DFT results

[r²SCAN] Y2Pt3RhAl2 (space group P3m1): formation energy per atom = -1.18 eV atom⁻¹
[SevenNet-l3i5+D3(BJ) (machine-learned potential)] SrZnO2 (space group Cmcm): frequency of the lowest Γ-point optical mode (negative values denote imaginary frequencies) = -38.45 cm^-1
[LDA] Nb4S3Se5 (space group P3m1), +2.4% uniaxial strain along [1-100], other dimensions held: near-Fermi-level density of states (DOS, window half-width ≈ 0.4 eV) = 0.748 states/eV per atom
[PBEsol] Ga3AlP2As2 (space group P3m1) (remark: without LO-TO splitting): ω_max(Γ) = 419 cm^-1
[HSE06] K2SrIn (space group P4/mmm): near-Fermi-level density of states (DOS, window half-width ≈ 0.2 eV) = 0.889 states/eV per atom, VRH shear modulus G = 3.41 GPa, modulus of elasticity (Hill average) = 8.94 GPa, c11 = 12.31 GPa, c12 = 3.62 GPa, c13 = 7.02 GPa
[PET-OMat-S (machine-learned potential)] LaMn2Ge2N (space group Cmmm), +2% biaxial strain in the (001) plane: atomic volume = 16.1 Å³/atom
[N12-SX] zinc-blende GaAs: calculated bandgap = 1.38 eV; vs experimental value: band gap = 1.43 eV (bulk)
[SevenNet-l3i5 (machine-learned potential)] BaTeF6 (space group C2/m), on the lattice of SrTeF6 (remark: without LO-TO splitting): ω_max(Γ) = 490 cm^-1
[PBEsol+DMFT] corundum V2O3 (space group R-3c), -2% biaxial strain in the (11-20) plane: maximum PM-phase persistent d-shell moment = 1.034 Bohr magnetons, largest equal-time local magnetic moment of any d shell = 1.867 Bohr magnetons, ratio of the quasiparticle effective mass to the band mass = 2.875
[PBEsol] CaCrMnP2 (space group I-4m2), +3% biaxial strain in the (100) plane: frequency of the lowest Γ-point optical mode (negative values denote imaginary frequencies) = 174.8 cm^-1
[PBEsol] CrSn2 (space group I4/mmm): atomic volume = 18.2 Å³/atom; vs experimental value: CrSn2 (Fddd): volume = 19.60 Å³/atom (diffraction)
[PBEsol] HfZrMoCu (space group P4mm): near-Fermi-level density of states (DOS, window half-width ≈ 0.2 eV) = 0.863 states/eV per atom, average band velocity magnitude at EF = 3.822 10⁵ m/s, VRH shear modulus G = 49.69 GPa, modulus of elasticity (Hill average) = 133.6 GPa, c11 = 228.7 GPa, c12 = 126.6 GPa
[r²SCAN] LaMn2AlGaSi (space group P4mm) (remark: doubtful: it relaxed to a cell whose proportions differ from the given one's by over 8%): near-Fermi-level density of states (DOS, window half-width ≈ 0.2 eV) = 0.430 states/eV per atom, spin polarization P close to the Fermi level = 1.04 %, maximum atom-resolved spin moment = 3.132 Bohr magnetons
[r²SCAN] HgCd3Te4 (space group I-42m): atomic volume = 35.3 Å³/atom
[r²SCAN] cubic perovskite BaNbO3 (space group Pm-3m): atomic volume = 13.8 Å³/atom; vs experimental value: volume = 13.18 Å³/atom (diffraction)
[OFR2] Cu2Ag2SnSb (space group P4mm): near-Fermi-level density of states (DOS, window half-width ≈ 0.2 eV) = 0.303 states/eV per atom
[rVV10] beta-As2Te3 (space group R-3m), -4.5% uniaxial strain along [0001]: calculated bandgap = 0.00 eV; vs experimental value: unstrained As2Te3 (C2/m): band gap = 1.0 eV (298 K)
[r²SCAN+D3(BJ)] LaAuSn (space group P6_3mc), -1% biaxial strain in the (0001) plane: atomic volume = 25.7 Å³/atom
[PBEsol] Mg5PdIn (space group P4/mmm): atomic volume = 20.9 Å³/atom
[r²SCAN] NiZn4Cu2 (space group I4/mmm), on the lattice of NiAu4Cu2: near-Fermi-level density of states (DOS, window half-width ≈ 0.2 eV) = 0.351 states/eV per atom, maximum atom-resolved spin moment = 0.000 Bohr magnetons
[HSE06] HfTa4 (space group C2/m): formation energy per atom = 0.09 eV atom⁻¹
[r²SCAN] AgFeSe2 (space group I-42d), on the lattice of AgFeS2: net spin moment = 0.00 μ_B/atom
[PBEsol] Hg8Se3Te5 (space group P3m1) (remark: without LO-TO splitting): ω_max(Γ) = 163 cm^-1
[Stillinger-Weber (force field)] Cd2Hg2SeSTe2 (space group Pm): atomic volume = 29.9 Å³/atom